Task: estimate the r2SCAN+rVV10 result for the (10-11) surface plane of Hf2Te3 (R-3).
Answer: specific surface energy 0.77 J/m^2

Task: estimate the HSEsol result for Bi7YK16Cl40 (Cm).
Answer: magnetic moment per atom 0.00 μB/atom

Task: estimate the r2SCAN+rVV10 result for MgSb4Se7 (P-3m1).
Answer: compression modulus 38 GPa

Q: What does r2SCAN+rVV10 give for the (131) surface plane of Bi2Sc3Te (C2/m)?
A: The specific surface energy is 0.59 J/m^2.

Q: What does r2SCAN give for the (0001) surface plane of Al4MgLa (P6/mmm)?
A: The electron work function is 3.77 eV.

Task: estimate the r2SCAN result for AuPN2 (Fdd2).
Answer: volume per atom 11.3 Å3/atom

Q: What does r2SCAN give for Ru in dilute solid solution in Hf3SiC (Cmcm)?
A: The enthalpy of solution of Ru is 0.36 eV, the E_sol(Ru) at the solubility limit is 1.57 eV and the Ru-induced volume change per dopant atom is 2.3 Å3.

Q: What does G0W0 from r2SCAN, before the exciton give for orthorhombic distrontium silicide?
A: The theoretical G₀W₀ quasiparticle gap (excitonic effects neglected) is 0.93 eV.

Q: What does r2SCAN give for the (100) surface plane of Al8Mn4Tb (I4/mmm)?
A: The specific surface energy is 1.55 J/m^2.

Task: estimate the r2SCAN result for the (010) surface of Zn3Se2S (Cc).
Answer: specific surface energy 0.45 J/m^2

Q: What does r2SCAN give for Zn5Pd4La2 (Fmmm)?
A: The magnetic moment per atom is 0.00 μB/atom.

Q: What does PBEsol give for fluorite-type copper dialuminide (Fm-3m)?
A: The modulus of rigidity is 58 GPa and the tensile modulus is 148 GPa.
When CuAl2 (I4/mcm) is measured, the shear modulus is 41.4 GPa (4.2 K, ultrasonic pulse-echo). When CuAl2 (theta phase, I4/mcm) is measured, the Young's modulus is 109.9 GPa (4.2 K, pulse-echo-overlap ultrasound).